Formula, Symmetry, Functional, Calculated smallest direct gap [eV], lab value
chalcopyrite lithium indium diselenide, -, HSE06, 2.574, "LiInSe2 (Pna21): band gap 2.83 eV (300 K, UV-vis-NIR transmission)"
MgPb4S5, R-3m, r2SCAN+rVV10, 0.842, -